Calculated properties

Crystal & Symmetry & Case & Functional & Remark & Result & measured \\
\hline
γ-silicon nitride & - & -2.4% isotropic strain within the (001) plane & PET-OMat-S+D3(BJ) (machine-learned potential) & - & volume 8.0 Å³ per atom & unstrained Si3N4 (P63/m): volume 10.40 Å³/atom (295 K, diffraction) \\
orthorhombic In$_{4}$NP$_{2}$As & Amm2 & under 8 GPa & DFT (PBE) & - & volume 22.2 Å³ per atom & - \\
rhombohedral Ni$_{3}$Pb$_{2}$S$_{2}$ & R-3m & -1% isotropic strain within the (0001) plane & DFT (PBEsol) & - & energy relative to the unstrained cell 1.448 meV/atom; mean in-plane stress, positive in tension -1.170 GPa & - \\
Cs₂PdI₂F₄ & C2/m & - & DFT (PBE) & - & shortest distance from I to its first shell of neighbours 2.865 Å; longest distance from I to its first shell of neighbours 2.998 Å & - \\
cubic niobium subcarbide & Fd-3m & - & DFT (PBEsol) & - & energy of formation -0.47 eV per atom & Nb2C (phase not stated): formation enthalpy -190 kJ/mol (298 K) \\
inverse spinel magnesium gallate & Imma & - & MACE-MPA-0 (machine-learned potential) & - & volume 10.5 Å³ per atom & - \\
rhombohedral Co$_{2}$PdNi$_{2}$ & R-3m & - & r2SCAN meta-GGA & doubtful: it includes the strain energy of another functional's geometry & energy of formation 0.09 eV per atom & - \\
cubic La$_{6}$Co$_{6}$As$_{17}$ & I-43m & - & DFT (PBE) & - & net moment 0.00 μB per atom & - \\